PBEsol run on Ta2Mo(001) slab (Fmmm), slab thickness = 20.4 Å finished: D(E) averaged from about 0.2 eV below to about 0.2 eV above EF = 0.962 states/eV per atom
PBEsol run on alpha-quartz GeO2, aluminum on the germanium site (AlGe), dopant: Al, 11.1% finished: total magnetic moment per cell = 1 μ_B, maximum spin magnetic moment on a single atom = 0.141 μ_B
PBEsol run on ScTaO4 (I-4m2), (100) surface, 3.9 Å film finished: EA = 3.2 eV
PBE run on PdNi (R-3m), (11-20) surface, 8.1 Å film finished: average nearest-neighbor distance = 2.522 Å, separation of the film's two opposite outermost atomic planes = 6.816 Å, shortest interatomic distance = 2.425 Å
PBE0@PBE run on InBr (Cmcm) finished: calculated E_gap = 2.1 eV; vs expt.: band gap = 2.13 eV (an indirect exciton gap, at 2 K, by wavelength-modulated absorption, on a single crystal)
r2SCAN run on ZrTa3C4 (P21/m), (010) surface, 4.8 Å film finished: D(E) averaged from about 0.2 eV below to about 0.2 eV above EF = 0.490 states/eV per atom
BLYP run on HfTi2SiO8 (Pm) finished: calculated E_gap = 1.8 eV
PBEsol run on LuNi4As2(001) slab (P42/mnm), slab thickness = 7.4 Å finished: D(E) averaged from about 0.2 eV below to about 0.2 eV above EF = 0.895 states/eV per atom